Calculated properties

## CsSmGeSe4 (space group P212121)
revTPSS results
remark: 4f levels left out
theoretical minimum direct energy gap: 1.85 eV
measured: band gap 2.2 eV

## samarium niobate (SmNbO4) (space group C2/c)
HSE06+D3 results
remark: 4f levels left out
theoretical minimum direct energy gap: 5.44 eV
measured: band gap 4.95 eV (monoclinic fergusonite, powder, UV-vis diffuse reflectance)

## ilmenite nickel(II) titanate (space group R-3)
HSE06+D3 results
remark: D3 may have made this false
theoretical minimum direct energy gap: 4.38 eV

## AgBiP2S6 (space group P-1), r2SCAN+rVV10 optimized structure
G₀W₀@PBE results
theoretical minimum direct energy gap: 2.16 eV
measured: band gap 1.7 eV (powder, 295 K, diffuse reflectance)

## K2CuGa3Se6 (space group C2/c), r2SCAN+rVV10 optimized structure
LC-ωPBE results
theoretical minimum direct energy gap: 7.03 eV

## aluminum antimonide (AlSb) (space group F-43m), r2SCAN+rVV10 optimized structure
DD-r2SCANH with spin-orbit coupling results
theoretical minimum direct energy gap: 2.33 eV
measured: smallest direct gap 2.3 eV (zincblende, 0 K, at zone centre)

## Rb2In2(Te4O10)(TeO3)2 (space group P-1)
HSE06, corrected for spin-orbit coupling results
theoretical minimum direct energy gap: 4.45 eV

## Ag2Nb(S2)(P2S6) (space group Pnma)
HSE results
theoretical minimum direct energy gap: 2.74 eV

## BaV2O5(SeO3) (space group Pnma), on the r2SCAN structure
HSE results
theoretical minimum direct energy gap: 3.32 eV
measured: band gap 2.13 eV (powder, UV-vis diffuse reflectance)

## B3 aluminum arsenide, r2SCAN-optimized structure
r2SCAN0 results
theoretical minimum direct energy gap: 3.86 eV
measured: smallest direct gap 3.0 eV (298 K)

## Cs2HgSn3S8 (space group P212121), r2SCAN+rVV10 optimized structure
G₀W₀@r2SCAN results
theoretical minimum direct energy gap: 3.08 eV
measured: band gap 2.72 eV (orthorhombic)

## rock-salt strontia (space group Fm-3m), r2SCAN-optimized structure
B3LYP results
theoretical minimum direct energy gap: 5.31 eV
measured: smallest direct gap 5.79 eV (NaCl type, single crystal, 2 K, direct gap at X point)

## Ca2Mg5Si8O22(OH)2 (space group C2/m)
B3LYP results
theoretical minimum direct energy gap: 7.08 eV

## ZnS2 (space group Pa-3), on the r2SCAN structure
G₀W₀@PBE results
theoretical minimum direct energy gap: 2.89 eV

## Ba2ZnV2O8 (space group P21/c), r2SCAN-optimized structure
B3LYP results
theoretical minimum direct energy gap: 5.43 eV

## Na3WO4Cl (space group P4/nmm), r2SCAN-optimized structure
G₀W₀@r2SCAN results
theoretical minimum direct energy gap: 7.73 eV

## orthorhombic germanium monoselenide, r2SCAN+rVV10 optimized structure
LC-ωPBE results
theoretical minimum direct energy gap: 5.43 eV
measured: smallest direct gap 1.21 eV (orthorhombic layered, 300 K, photoreflectance)

## Ag3PO4 (space group P-43n), on the r2SCAN structure
mBJ results
theoretical minimum direct energy gap: 2.19 eV

## Tl6SI4 (space group P4/mnc), r2SCAN+rVV10 optimized structure
HISS results
theoretical minimum direct energy gap: 2.14 eV
measured: band gap 2.04 eV

## SrSn2Se4 (space group Fdd2)
revPBE+D3 results
remark: it relaxed far from the starting structure
theoretical minimum direct energy gap: 1.26 eV

## rhombohedral BiI3 (space group R-3), on the r2SCAN+rVV10 structure
QSGW with the vertex results
theoretical minimum direct energy gap: 3.66 eV
measured: smallest direct gap 1.96 eV (single crystal, spectroscopic ellipsometry)

## silver(I) molybdate (Ag2MoO4) (space group Fd-3m), r2SCAN-optimized structure
DD-r2SCANH with spin-orbit coupling results
theoretical minimum direct energy gap: 4.18 eV
measured: optical gap 3.38 eV (the highest of five samples, the lowest being 3.30 eV, at an unstated temperature, by diffuse reflectance, on a powder)

## monoclinic sodium antimony disulfide
HSEsol results
theoretical minimum direct energy gap: 1.43 eV
measured: NaSbS2 (alloy, Fm-3m): smallest direct gap 2.0 eV (film, optical absorption)

## AgAsSe2 (space group R-3m), r2SCAN-optimized structure
LC-ωPBE results
theoretical minimum direct energy gap: 4.97 eV
measured: AgAsSe2 (rocksalt (B1), Fm-3m): band gap 0.9 eV